First-principles data

Q: What does EV93 give for CaZnTeO5 (C2/c)?
A: The electron band mass is 0.39 m_0.

Q: What does PBEsol give for Cd4Cu (I4/mmm)?
A: The softest optical mode frequency at q = 0 (negative if unstable) is 39.79 cm⁻¹.

Q: What does SevenNet-0 (machine-learned potential) give for KTl2TaO4 (Cm)?
A: The softest optical mode frequency at q = 0 (negative if unstable) is 28.27 cm⁻¹.

Task: estimate the r²SCAN result for CuGaSTe (I212121).
Answer: softest optical mode frequency at q = 0 (negative if unstable) 59.97 cm⁻¹

Task: estimate the MACE-MPA-0 (machine-learned potential) result for Cd3Al3Sb3SO2 (Cm).
Answer: bulk modulus K 47 GPa

Q: What does LDA give for YAuSn (P63mc)?
A: The electronic density of states near the Fermi level (within about 0.2 eV) is 0.191 states/eV per atom.

Q: What does revTPSS give for Hf4Sb3AsBi4 (I4mm) (remark: doubtful: it includes the strain energy of another functional's geometry)?
A: The E_f is -0.2 eV/atom.

Task: estimate the rSCAN result for hcp cadmium metal (under uniaxial strain of -2.25% in the [11-20] direction) (remark: doubtful).
Answer: Fermi-surface average of v_F 14.12 10⁵ m/s and strain energy E_s 3.234 meV atom⁻¹

Task: estimate the PBEsol result for YAu2Mg2 (I4/mmm).
Answer: softest optical mode frequency at q = 0 (negative if unstable) 66.45 cm⁻¹, basal-plane resistivity due to electron-phonon scattering at 300 K 13.68 micro-ohm cm, phonon-limited resistivity along the c axis at 300 K 14.34 micro-ohm cm, λ_e-ph 0.405 and electron mean free path λ (300 K) 8.115 nm

Q: What does PBEsol give for TaPd (P4/nmm)?
A: The single-crystal elastic constant C13 is 178.0 GPa, the single-crystal elastic constant C33 is 313.3 GPa, the single-crystal elastic constant C44 is 122.4 GPa and the ν_H is 0.360.

Q: What does HSE06 give for CdSn2I6 (C2/m) (-1% uniaxial strain along [100])?
A: The computed energy gap is 2.2 eV.

Q: What does r2SCAN-L give for LaScSe2O2 (Aea2)?
A: The electron band mass is 0.48 m_0.

Q: What does PBEsol give for CoPd8 (I4/mmm)?
A: The computed energy gap is 0.0 eV.

Task: estimate the LDA result for L12 TiIr3 (at 20 GPa) (remark: without LO-TO splitting).
Answer: highest Γ-point phonon frequency 254 cm⁻¹

Q: What does r²SCAN give for InNiVBr6 (P312) (remark: not the ground state)?
A: The ρ_calc is 4.760 g/cm3, the mean NN distance is 2.604 angstrom, the unit-cell edge length a is 6.637 angstrom, the c-axis length is 6.438 angstrom and the mean distance between the nickel site and the 6 closest atoms is 2.550 angstrom.

Q: What does r²SCAN give for wurtzite AlSb (P63mc) (-1.5% biaxial strain in the (0001) plane)?
A: The volume is 29 Å3/atom.
Measurements on unstrained AlSb (F-43m) find a volume of 28.86 Å³/atom (diffraction).

Task: estimate the r²SCAN result for Hf2Si (I4/mcm) (-1.2% biaxial strain in the (001) plane).
Answer: volume 18 Å3/atom

Q: What does PBEsol+DMFT give for RuPb2 (I4/mcm)?
A: The computed energy gap is 0.0 eV.

Task: estimate the r²SCAN result for Sc2Co2MnCuGe4 (C222).
Answer: E_f -0.4 eV/atom

Q: What does r2SCAN+D3(BJ) give for Mo2SSe2Te (R3m) (biaxial ε_∥ = +2.4%, (0001) plane)?
A: The ε_⊥ (normal to the (0001) plane) is -1.420 %.

Q: What does PBEsol give for K2NaLiSe2 (P-4m2)?
A: The computed E_g (direct) is 2.317 eV.

Q: What does HSE06 give for PtNi2Si4 (R-3m)?
A: The electronic density of states near the Fermi level (within about 0.2 eV) is 0.211 states/eV per atom, the shear modulus (VRH average) is 70.30 GPa, the aggregate Young's modulus Y (VRH) is 187.0 GPa, the single-crystal elastic constant C11 is 263.0 GPa, the single-crystal elastic constant C12 is 183.2 GPa and the single-crystal elastic constant C13 is 90.90 GPa.

Q: What does PBEsol give for InGa3P2As2 (R3m) (remark: without LO-TO splitting)?
A: The highest Γ-point phonon frequency is 356 cm⁻¹.

Task: estimate the HSE06 result for V4ZnC2Sb (P-6m2) (remark: doubtful: it includes the strain energy of another functional's geometry).
Answer: E_f -0.4 eV/atom

Q: What does PBEsol give for CsO3I (R3m) (remark: doubtful: two programs disagree under PBEsol)?
A: The computed energy gap is 2.7 eV.
Measurements on CsO3I (R3m) find a band gap of 4.2 eV (powder).

Task: estimate the PBEsol result for LiBaSb (P4/nmm).
Answer: shear modulus (VRH average) 20.93 GPa, aggregate Young's modulus Y (VRH) 51.70 GPa, single-crystal elastic constant C11 65.02 GPa, single-crystal elastic constant C12 14.97 GPa, single-crystal elastic constant C13 20.81 GPa and single-crystal elastic constant C33 50.26 GPa

Q: What does PBEsol give for SrLi2SiSSe3 (Cm) (remark: without LO-TO splitting)?
A: The highest Γ-point phonon frequency is 495 cm⁻¹.

Q: What does rVV10 give for AuPSe4 (P-1)?
A: The hole conductivity effective mass (directional harmonic mean) is 1.936 m_0, the shear modulus (VRH average) is 8.19 GPa, the aggregate Young's modulus Y (VRH) is 21.39 GPa and the ν_H is 0.307.

Task: estimate the LDA result for MgIn2SnAs4 (I-42m) (biaxial ε_∥ = +1.5%, (001) plane).
Answer: softest optical mode frequency at q = 0 (negative if unstable) 55.96 cm⁻¹

Q: What does HSE06 give for Ba2Ga2Al2Se5S3 (P1) (remark: doubtful: it includes the strain energy of another functional's geometry)?
A: The alloy formation enthalpy from the P4/nbm parent compounds BaGaAlS4 and BaGaAlSe4 is 5.109 meV atom⁻¹.

Q: What does HISS+SOC give for KCoSe2 (R3m)?
A: The electron band mass is 0.44 m_0.

Q: What does r²SCAN give for MgZnO2 (P4/mmm) (under uniaxial strain of -0.5% in the [110] direction)?
A: The computed E_g (direct) is 3.683 eV.
As measured, MgZnO2 (alloy, P63mc) has a band gap of 4.5 eV (film).